Computed values

Task: estimate the DFT (PBE) result for LiCs5Te3 (P-62m, hexagonal) (at 2 GPa).
Answer: lattice constant a 9.701 angstrom, unit-cell edge length c 5.007 angstrom, calculated density 4.291 g/cm³, avg. NN distance rNN 3.246 angstrom and mean radius of the first coordination shell around the tellurium site 2.706 angstrom

Task: estimate the rev-vdW-DF2 result for CdGe2SiTe5 (P3m1, trigonal).
Answer: average DOS within approximately ±0.2 eV of the Fermi level 0.604 states/eV per atom

Task: estimate the DFT-LDA result for AgCuO4 (Imma) (+1% uniaxial strain along [010]).
Answer: magnetization M 0.01 Bohr magnetons per atom

Task: estimate the DFT (PBEsol) result for MoTiZrN3 (P3m1, trigonal).
Answer: lattice constant a 3.069 angstrom, unit-cell edge length c 7.556 angstrom, calculated density 7.464 g/cm³ and avg. NN distance rNN 2.151 angstrom

Task: estimate the DFT (PBEsol) result for InVCSn (P3m1) (remark: doubtful: it includes the strain energy of another functional's geometry).
Answer: ΔEf 0.73 eV per atom

Task: estimate the CHGNet 0.3.0 (machine-learned potential) result for beta-zinc metaphosphate (uniaxial strain ∥ [100]: +2%, transverse dimensions constant).
Answer: E(ε) − E(0) 1.140 meV per atom and tension-positive uniaxial stress 1.268 GPa

Q: What does DFT-LDA give for body-centered tetragonal tin (I4/mmm, tetragonal)?
A: The average DOS within approximately ±0.2 eV of the Fermi level is 0.526 states/eV per atom and the mean Fermi velocity ⟨vF⟩ is 15.00 10⁵ m/s.

When CoSi2 (Fm-3m) is measured, the volume is 12.87 Å³/atom (diffraction).
Task: estimate the optB88-vdW result for fluorite-type cobalt disilicide (Fm-3m, cubic).
Answer: volume per atom 13.1 Å³/atom

Task: estimate the DFT-LDA result for B2 LiMg (Pm-3m, cubic).
Answer: average DOS within approximately ±0.2 eV of the Fermi level 0.403 states/eV per atom and mean Fermi velocity ⟨vF⟩ 9.232 10⁵ m/s

Q: What does DFT (PBEsol) give for LiBiTeO6 (Imma)?
A: The CBM effective mass is 0.37 mₑ.

Q: What does DFT (PBEsol) give for SiSn (P63mc, hexagonal) (uniaxial strain ∥ [1-100]: -1%)?
A: The lattice constant a is 4.197 angstrom, the unit-cell edge length c is 6.972 angstrom, the calculated density is 4.555 g/cm³, the avg. NN distance rNN is 2.581 angstrom, the shortest Sn–neighbor distance in the first coordination shell is 2.581 angstrom and the maximum first-shell bond length around tin is 2.604 angstrom.

Q: What does DFT (PBE) give for Co6WTa (P-6m2, hexagonal)?
A: The ΔEf is -0.16 eV per atom.